Compound & Symmetry & Case & Functional & Remark & Volume [Å³/atom] & measured \\
\hline
orthorhombic Bi$_{2}$Te$_{3}$ (dibismuth tritelluride) & Fdd2 & - & PET-OMat-S (machine-learned potential) & doubtful: it relaxed to a cell whose proportions differ from the given one's by over 8% & 39.1 & Bi2Te3 (R-3m): volume = 33.87 Å³/atom (diffraction) \\
BaPdSn2 & Cmcm & - & HSEsol & - & 26.9 & - \\
TiMo5 & P-3m1 & - & DFT-PBEsol & - & 15.3 & - \\
triclinic CoNiRu$_{2}$Si$_{4}$Sr$_{4}$ & P1 & - & PET-OMat-S (machine-learned potential) & - & 23.6 & - \\
HfTaV2O8 & C2/m & - & PET-OMat-S (machine-learned potential) & - & 11.5 & - \\
trigonal ordered Cd$_{0.5}$Hg$_{0.5}$Se$_{0.25}$Te$_{0.75}$ & P3m1 & - & vdW-DF3-opt2 & - & 34.1 & - \\
rhombohedral CrHfN$_{4}$Ti$_{2}$ & R3m & at 8 GPa & MACE-MPA-0 (machine-learned potential) & - & 9.6 & - \\
tetragonal Co$_{2}$In$_{3}$Mn & P4/mmm & - & HISS & doubtful: it relaxed to a cell whose proportions differ from the given one's by over 8% & 18.8 & - \\
trigonal Ge$_{3}$Sn$_{4}$ & P$\bar{3}$m1 & - & DFT (r2SCAN) & - & 24.7 & - \\
rhombohedral AgAsKLi & R3m & - & DFT (r2SCAN) & - & 25.2 & - \\
RbNa2Au3BiP & R3m & - & SevenNet-0 (machine-learned potential) & doubtful: it relaxed to a cell whose proportions differ from the given one's by over 8% & 28.4 & - \\
Ga2Al4P3Sb3 & P-4m2 & - & PET-MAD-S 1.6+D3(BJ) (machine-learned potential) & - & 24.2 & - \\
monoclinic Cl$_{2}$HgO$_{2}$Pb$_{2}$ & C2/m & +1.2% biaxial strain in the (010) plane & rev-vdW-DF2 & - & 22.2 & - \\
B1 zinc telluride & - & - & BEEF-vdW & - & 24.9 & ZnTe (F-43m): volume = 28.22 Å³/atom (diffraction) \\
tetragonal Ag$_{2}$Li$_{2}$S$_{4}$Ti & I$\bar{4}$2m & +2% uniaxial strain along [001] & DFT-PBEsol & - & 20.3 & - \\
rhombohedral AsBeK$_{4}$P & R3m & - & PET-OMat-S (machine-learned potential) & - & 33.9 & - \\